Computed values

formula & space group & method & result & experiment \\
\hline
V$_{3}$O$_{4}$ & C2/c, #15 & r2SCAN+U & G 89 GPa; Young's modulus of elasticity 223 GPa & - \\
Mo$_{3}$As$_{5}$ & C2/m, #12 & r2SCAN+rVV10 & magnetic moment per atom 0.00 μ_B/atom & - \\
MgGeO3 & C2221 & r2SCAN meta-GGA & G 25 GPa; Young's modulus of elasticity 66 GPa & - \\
MnTiN2 & P63mc & r2SCAN, by a search for non-collinear orders & M$_{tot}$ (noncollinear) 0.00 μB per formula unit & - \\
In$_{2}$SiS$_{5}$ & P2$_{1}$, #4 & r2SCAN+rVV10 & theoretical direct band gap 2.21 eV & - \\
NiS & Fm-3m, #225 & HSE06 hybrid DFT & theoretical band-gap energy 1.38 eV & NiS (hexagonal NiAs-type, low-temperature phase, P63/mmc): band gap 0.15 eV (single crystal, optical reflectivity) \\
RuNi$_{2}$Mg$_{4}$O$_{8}$ & Pmmn, #59 & r2SCAN+U & E$_{form}$ -2.17 eV per atom & - \\
NbF & P-1, #2 & r2SCAN meta-GGA & E$_{form}$ -2.02 eV per atom & - \\